Simulation summary

Ca3BiN in P63/mmc, (11-20) surface by r²SCAN+rVV10 -> surface energy 1.05 J/m2
Al$_2$Hf$_6$Pt in P$\bar{6}$2m by r2SCAN meta-GGA -> bulk modulus B$_0$ 130 GPa
Bi$_3$S$_6$Sm in P2$_1$/m by r²SCAN+rVV10 -> heat of formation -0.93 eV per atom
CdI2-type germanium(II) iodide by HSE06+D3 -> atomic volume 33.8 Å³/atom [measured: GeI2 (P-6m2): volume 32.94 Å³/atom (diffraction)]
Ca3ErPd4 in Im-3m by r2SCAN meta-GGA -> atomic volume 21.1 Å³/atom
P$_3$SbSi$_2$Zn$_2$ in C2 by AMSET without the carriers' screening of phonons (r²SCAN's bands fitted to HSE06's, with spin-orbit coupling) -> hole drift mobility μ computed using AMSET at a carrier density of 10¹⁹ cm⁻³ and 600 K 71 cm2/V·s
Cd(C$_6$H$_6$PO$_2$)Cl·H$_2$O in C2/c by r²SCAN+rVV10 -> G-modulus 10 GPa, E 25 GPa
Ga$_4$Sc$_3$ in Immm by r²SCAN+rVV10, from the optical spectrum -> intraband plasma frequency 3.77 eV
AgFeO$_7$V$_2$ in P$\bar{1}$ by HSE06, on the structure from r²SCAN+U, of the electrons alone, at long wavelengths -> index of refraction 2.163, optical birefringence 0.082
GaSe$_2$Y$_3$ in Immm by r2SCAN meta-GGA -> G-modulus 46 GPa, E 114 GPa
1T-LiSe$_2$Ti in P$\bar{3}$m1 by r²SCAN+rVV10 -> a-axis plasma frequency 1.91 eV, b-axis plasma energy ħω_p 1.91 eV, c-axis plasma energy ħω_p 0.79 eV, plasma frequency maximized over polarization directions 1.91 eV
Al$_2$AsCa$_3$Ge in Imm2, spin-orbit: if heavy by isotropic Eliashberg theory in r²SCAN -> T$_c$ (isotropic Migdal–Eliashberg) 5.6 K
rhombohedral C60 polymer (carbon) by HSE06 hybrid DFT -> computed minimum direct band gap 1.45 eV [measured: C (Fd-3m): smallest direct gap 7.3 eV (ultraviolet reflectance with Kramers-Kronig analysis)]
NiAs-type scandium monotelluride by r²SCAN+rVV10 -> second-highest principal plasma energy divided by the highest 0.71, solar absorptivity of a planar surface 58 %, light transmittance τ$_v$ of a layer of thickness 10 nm under daylight illumination 63 %, localised surface plasmon Q factor (−ε$_1$/ε$_2$) for 633 nm light 0.00, spectral reflectance at 633 nm 28 %, polarization-dependent reflectance difference (633 nm) 13 points
CsBrF$_6$ (cesium hexafluorobromate(V)) in R$\bar{3}$, (12$\bar{3}$2)-oriented surface by r²SCAN+rVV10 -> surface energy 0.23 J/m2
Al$_3$N$_4$Y in Cm by r²SCANh -> electronic dielectric constant 4.81, min. optical phonon freq. (Γ point) 147 cm-1, highest phonon frequency at Γ with the non-analytical term correction 852 cm-1
InIr$_2$Sr$_2$ in C2/c by r2SCAN meta-GGA -> bulk modulus B$_0$ 71 GPa
CaAl$_2$O$_4$ (calcium monoaluminate) in P2$_1$/m by Boltzmann equation in r²SCAN -> relative coherence contribution to the lattice thermal conductivity at 300 K (BTE, r2SCAN) 3.25 %, anisotropy factor κ$_{lat}$(max)/κ$_{lat}$(min) at T = 300 K from the BTE with the r2SCAN meta-GGA 1.78, r2SCAN phonon thermal conductivity κ$_{ph}$ in the direction of poorest heat conduction at 300 K 12.1 W/m·K, r2SCAN Boltzmann-equation mean phonon linewidth relative to frequency at 300 K 1.06 %, r2SCAN BTE lattice thermal conductivity at 300 K, averaged over x, y and z 16.67 W/m·K
BaNb$_8$O$_{14}$ in Pbam by r2SCAN meta-GGA -> bulk modulus B$_0$ 192 GPa
CdInAsS in R3m by r²SCAN with the gap of HSE06, with independent particles -> Im(ñ) of the film at 193 nm 1.92, 193 nm refractive index (RI) of the film 1.97
In$_2$Sc$_2$Se in R$\bar{3}$m by r2SCAN meta-GGA -> G-modulus 23 GPa, E 61 GPa
CoTe$_4$Ti$_2$ in C2/m by r2SCAN meta-GGA -> maximum local magnetic moment 1.65 Bohr magnetons, μ$_{0M}$ 0.21 T, abs(P(E$_F$)) 99 %, energetic preference for ferromagnetism over the lowest-lying alternative ordering 4 meV per magnetic atom
Ca2TiO4 in Pbca by HSE06 hybrid DFT -> heat of formation -3.18 eV per atom
La$_2$O$_4$Sr in Cmce by HSE06 hybrid DFT -> heat of formation -3.11 eV per atom